Calculated properties

DFT (PBEsol) predicts that In2GaAlS6 in P-6m2 has a volume of 20.6 Å³/atom. rigid-ion Morse (force field) gives GeSi2O6 in C2 (biaxial ε∥ = +1%, (001) plane) a volume of 14.0 Å³/atom. DFT (PBEsol) gives FePtNi6 in P4/mmm (+2% [100] uniaxial strain) a volume of 11.2 Å³/atom. PET-OMat-S+D3(BJ) (machine-learned potential) predicts that MgZn2SeTe2 in Imm2 (biaxial ε∥ = -2.4%, (001) plane) has a volume of 27.1 Å³/atom. rev-vdW-DF2 gives Ge4SSe2Te in Pm (biaxial ε∥ = -1%, (001) plane) a volume of 23.9 Å³/atom. DFT (PBEsol) predicts that AuNiO2 in P63/mmc has a volume of 11.2 Å³/atom. Measurements on TiSi2 (Fddd) find a volume of 14.14 Å³/atom (diffraction). PET-OMAD-S (machine-learned potential) gives hexagonal C40 TiSi2 a volume of 13.8 Å³/atom. PBE+D3(BJ) predicts that MoSeS in C2/m (biaxial ε∥ = +2%, (100) plane) has a volume of 19.2 Å³/atom. SevenNet-l3i5 (machine-learned potential) predicts that Sc2InN3 in C2/m (C2/m atomic arrangement with 39% mixed pairs) has a volume of 12.1 Å³/atom. optB88-vdW predicts that ordered SnS0.25Se0.75 in Pmm2 has a volume of 27.4 Å³/atom. Experimentally, SrTiO3 (Pm-3m) has a volume of 11.91 Å³/atom (diffraction). DFT (PBE) predicts that SrTiO3 in P4mm has a volume of 12.3 Å³/atom. MACE-MPA-0+D3(BJ) (machine-learned potential) gives LiBiO3 in R-3c a volume of 12.2 Å³/atom. rigid-ion Morse (force field) gives Zr3SiO8 in Pmmm a volume of 10.4 Å³/atom. When unstrained Cs2PtI6 (Fm-3m) is measured, the volume is 40.73 Å³/atom (diffraction). DFT (PBEsol) gives Cs2PtI6 in Fm-3m (biaxial ε∥ = -2.4%, (001) plane) a volume of 38.9 Å³/atom. rev-vdW-DF2 gives ordered W0.25Mo0.75S2 in Pmm2 a volume of 17.9 Å³/atom. DFT (PBE) predicts that Ag2InTaO5 in P4mm has a volume of 15.0 Å³/atom.